Calculations on monoclinic Ba₃SrAu₂O₄I₂ [Cm] with PBEsol yield a volume of 27 Å³ per atom. With LDA, we obtain for rhombohedral MgB₂GeO₆ [R3̄] (+3% biaxial strain in the (11-20) plane) a volume of 9 Å³ per atom. Calculations on orthorhombic SnSi₃ [Cmcm] (-1.5% biaxial strain in the (100) plane) with GFN1-xTB (tight binding) yield a volume of 23 Å³ per atom. Calculations on tetragonal Nb₃Pt₂ [I4/mmm] with PET-OMat-S (machine-learned potential) yield a volume of 17 Å³ per atom. Calculations on tetragonal Pt₂AgGa [P4/mmm] with AM05 yield a volume of 15 Å³ per atom. Calculations on Ruddlesden-Popper Ba₂ZrO₄ [I4/mmm] (at 6 GPa) with PET-MAD-S 1.6 (machine-learned potential) yield a volume of 16 Å³ per atom. When Ba2ZrO4 (I4/mmm) at ambient pressure is measured, the volume is 17.16 Å³/atom (diffraction). Calculations on rhombohedral HgGa₄Sb₄Te [R3m] with HSE06 yield a volume of 30 Å³ per atom. With LDA, we obtain for monoclinic Ca₂SnGeSe₄ [P2/m] (-2.25% biaxial strain in the (001) plane) a volume of 24 Å³ per atom. Calculations on tetragonal Mg₄GeSe₅ [I4/m] with LDA yield a volume of 20 Å³ per atom. With PBEsol, we obtain for rhombohedral RbBiS₂ [R3m] a volume of 28 Å³ per atom. With PET-OMAD-S (machine-learned potential), we obtain for cubic sodium hydride [Fm3̄m] a volume of 14 Å³ per atom. In experiments on it, the volume is 14.53 Å³/atom (diffraction). Calculations on orthorhombic cadmium(II) selenide [Cmc2₁] with HISS yield a volume of 29 Å³ per atom. In experiments on CdSe (P63mc), the volume is 28.05 Å³/atom (diffraction).